Calculated properties

crystal & symmetry & method & volume [A^3/atom] & experimental value \\
\hline
Ta$_{4}$AlC$_{3}$ & P6$_{3}$/mmc & LAK & 12.9 & volume = 12.64 Å³/atom (293 K, diffraction) \\